DFT results

Q: What does GGA-PBEsol give for AlZnSn (P63mc, #186)?
A: The cell volume per atom is 20.8 Å3/atom.

Q: What does r²SCAN give for Ba4Bi2O (I4/mmm, #139)?
A: The ΔEf is -1.70 eV per atom.

Task: estimate the GGA-PBEsol result for Zn6TiO8 (Fm-3m, #225) (-0.75% axial strain in the [111] direction).
Answer: ε(0) 29.8

Q: What does r²SCAN give for PdNb2S4Se2 (C2/m, #12)?
A: The DOS near EF (about ±0.2 eV) is 0.163 states/eV per atom.

Q: What does GGA-PBEsol give for Na3TaS2Se2 (Fmm2, #42)?
A: The lowest zone-center optical phonon frequency (negative if imaginary) is 60.36 cm⁻¹, the average electronic part of the relative permittivity is 5.402 and the polarization-averaged long-wavelength refractive index is 2.324.

Q: What does AM05 give for Zr2AgAl (I4/mmm, #139) (lattice parameters set to Zr2ZnAl values)?
A: The DOS near EF (about ±0.2 eV) is 0.843 states/eV per atom and the mean Fermi velocity ⟨vF⟩ is 4.314 10⁵ m/s.

Q: What does OFR2 give for lead dioxide (PbO2) (Pnma, #62)?
A: The DOS near EF (about ±0.4 eV) is 0.584 states/eV per atom.

Task: estimate the DSH result for Sr2Al2Si2PN5 (P1, #1).
Answer: calculated minimum vertical band gap 4.322 eV

Q: What does r²SCAN give for gurimite (barium orthovanadate) (+0.75% axial strain in the [1-100] direction) (remark: without LO-TO splitting)?
A: The highest phonon wavenumber at q = 0 (without LO–TO splitting) is 872 cm⁻¹.

Q: What does GGA-PBEsol give for KLiBe2P2 (P-3m1)?
A: The C33 is 45.04 GPa, the C44 is 26.89 GPa, the Poisson's ratio (Voigt–Reuss–Hill average) is 0.188, the speed of sound (longitudinal, polycrystalline) is 6.997 km/s, the transverse elastic wave velocity in the polycrystal is 4.339 km/s and the θD^el is 558.0 K.

Q: What does LDA+SOC give for hafnium ditelluride (HfTe2) (P63mc, #186) (under an applied pressure of 1.5 GPa)?
A: The calculated bandgap is 0.00 eV.

Q: What does GGA-PBEsol give for BeZnSe2 (Pmc21, #26)?
A: The ΔEf is -0.72 eV per atom.

Task: estimate the GGA-PBEsol result for Tl2HSBr (P21/m) (-1% uniaxial strain along [100]).
Answer: ε(0) 31.3

In the lab, Ti (P63/mmc) shows a volume of 17.66 Å³/atom (diffraction).
Q: What does PET-MAD-S 1.6 (machine-learned potential) give for titanium (Ti) (P6/mmm, #191)?
A: The cell volume per atom is 17.1 Å3/atom.

Measurements on PbSbO2Br (alloy, I4/mmm) find a band gap of 2.67 eV (UV/Vis diffuse reflectance).
Task: estimate the TPSSh result for PbSbO2Br (Cmcm, #63).
Answer: calculated bandgap 2.58 eV

Task: estimate the r²SCAN result for In6PAs4Sb (P3m1).
Answer: ΔEf -0.33 eV per atom

Measurements on Bi2O3 (P-421c) find a band gap of 2.58 eV (β, tetragonal).
Q: What does mTASK give for bismuth oxide (Bi2O3) (P-421c, #114)?
A: The calculated minimum vertical band gap is 2.953 eV.

Q: What does HSE give for TaW2Ti2 (I4/mmm)?
A: The DOS near EF (about ±0.2 eV) is 1.032 states/eV per atom.

Q: What does r²SCAN give for Zr4In2BO (P-3m1, #164)?
A: The cell volume per atom is 18.7 Å3/atom.

Q: What does HSE give for Si3C (P-3m1, #164)?
A: The lowest zone-center optical phonon frequency (negative if imaginary) is 89.25 cm⁻¹.

Task: estimate the HSE result for Al2NiSi (P63/mmc, #194).
Answer: DOS near EF (about ±0.2 eV) 0.453 states/eV per atom

Q: What does r²SCAN give for Sc3CdGa2 (P4/mmm, #123)?
A: The DOS near EF (about ±0.2 eV) is 0.555 states/eV per atom.

Task: estimate the GAM result for Y2LiSn (P4/mmm, #123) (remark: doubtful: it relaxed to a cell whose proportions differ from the given one's by over 8%).
Answer: DOS near EF (about ±0.2 eV) 0.838 states/eV per atom, mean Fermi velocity ⟨vF⟩ 3.270 10⁵ m/s, intraband plasma frequency ωp (isotropic average) 3.482 eV, intraband plasma energy for polarisation parallel to the basal plane 3.536 eV, Drude plasma energy ħω_p along the c axis 3.371 eV and orientationally averaged ρλ figure of merit 16.46 10⁻¹⁶ Ω m²

Task: estimate the Stillinger-Weber (force field) result for Zn5HgS2Te4 (P3m1, #156).
Answer: K0 76 GPa

Q: What does GGA-PBEsol give for ordered Cd0.75Zn0.25Te (Amm2, #38) (+1.5% axial strain in the [100] direction)?
A: The E_strain is 0.976 meV atom⁻¹ and the stress along the uniaxial loading direction (positive for tension) is 0.639 GPa.

Task: estimate the r²SCAN result for ScPtRhIn (F-43m).
Answer: DOS near EF (about ±0.2 eV) 0.702 states/eV per atom, mean Fermi velocity ⟨vF⟩ 4.848 10⁵ m/s, intraband plasma frequency ωp (isotropic average) 5.832 eV and orientationally averaged ρλ figure of merit 8.688 10⁻¹⁶ Ω m²

Task: estimate the MACE-MPA-0 (machine-learned potential) result for ordered In0.5Al0.5As0.5Sb0.5 (Pmm2, #25) (+1.2% axial strain in the [010] direction).
Answer: lowest zone-center optical phonon frequency (negative if imaginary) 39.29 cm⁻¹

Q: What does r²SCAN give for NaGeSb (P63mc, #186) (-1% biaxial strain parallel to (0001))?
A: The out-of-plane strain normal to (0001) is 0.697 %.

Q: What does GGA-PBEsol give for Al6PAs5 (C222, #21)?
A: The ε(0) is 11.4.

Task: estimate the HISS+SOC result for ordered Al0.25In0.25Ga0.5As0.75Sb0.25 (Amm2, #38) (+4.5% biaxial strain parallel to (001)).
Answer: calculated bandgap 0.41 eV

Q: What does HSE12s give for MgGa2SnN4 (I-42m)?
A: The calculated bandgap is 2.70 eV.

Task: estimate the GGA-PBEsol result for Ag2In3Sn (Fmm2, #42).
Answer: ΔEf -0.06 eV per atom